First-principles data

- rock salt SrO(0 0 1) surface, film thickness 15.6 Å: DFT-PBE calculated direct gap E_g,dir 2.452 eV; vs expt.: bulk SrO (NaCl structure, Fm-3m): smallest direct gap = 5.79 eV (2 K, at X)
- Ga3As2Sb in C2: HSE06@PBE calculated direct gap E_g,dir 0.907 eV
- orthorhombic ordered In0.5Ga0.5N(0 1 0) surface in Pmc2_1, film thickness 5.9 Å: HSE06@PBE calculated direct gap E_g,dir 1.745 eV; vs expt.: In0.5Ga0.5N (alloy, wurtzite, P63mc): band gap = 1.75 eV (film, 295 K, optical absorption)
- orthorhombic TiSnO4 in Cmmm: DFT-PBE calculated direct gap E_g,dir 1.782 eV
- rhombohedral B2NP(11-20) surface in R3m, film thickness 7.2 Å: HSE03 calculated direct gap E_g,dir 1.532 eV
- orthorhombic InGa2PAs2 in Imm2: HSE06@PBE calculated direct gap E_g,dir 1.064 eV
- LiSbTe2 in P-421m, (100) surface, 14.6 Å film: DFT-PBEsol calculated direct gap E_g,dir 0.751 eV
- W2Mo3S3Se7 in Cm, sheet, 2 layers: optB88-vdW calculated direct gap E_g,dir 1.382 eV
- wurtzite CdTe(11-20) surface, film thickness 9.2 Å: PBE0@PBE calculated direct gap E_g,dir 2.972 eV; vs expt.: CdTe (wurtzite, P63mc): band gap = 1.53 eV (nanostructure, micro-photoluminescence)
- rhombohedral GeSb2Se4 in R3m, 2D form, 1-layer-thick film: LDA (VWN) (remark: doubtful: the gap is so narrow that the bands may be crossed or inverted) calculated direct gap E_g,dir 0.390 eV
- MgTe in F-43m, (110) surface, 11.5 Å film: hybrid DFT (HSE06) calculated direct gap E_g,dir 3.236 eV; vs expt.: bulk MgTe (F-43m): band gap = 3.5 eV (quoted in the Experimental column of Table 1)
- rhombohedral InGaAsSb(11-20) surface in R3m, film thickness 6.6 Å: DFT-PBE calculated direct gap E_g,dir 0.499 eV
- monoclinic WMoS2Se2 in Cm, 2D form, 2-layer: PBE0@PBE calculated direct gap E_g,dir 2.550 eV; vs expt.: WMoS2Se2 (alloy, P63/mmc): optical gap = 1.74 eV (nanostructure, UV-Vis absorbance)
- ordered Mg0.5Zn0.5Se, (11-20)-oriented film, slab thickness ca. 8 Å, Miller indices {110} in the underlying cubic lattice, Te substitution at the outermost Se positions: HSE06+D3(BJ)-ATM calculated direct gap E_g,dir 3.175 eV
- 4H-SnS2 in P63mc, sheet, 1 layer: GLLB-SC calculated direct gap E_g,dir 3.068 eV; vs expt.: bulk SnS2 (CdI2 type (C6), P-3m1): smallest direct gap = 2.88 eV (direct transition, optical absorption)
- P-AuBr, 2D form, 2-layer: PBEsol+D3(BJ) calculated direct gap E_g,dir 1.692 eV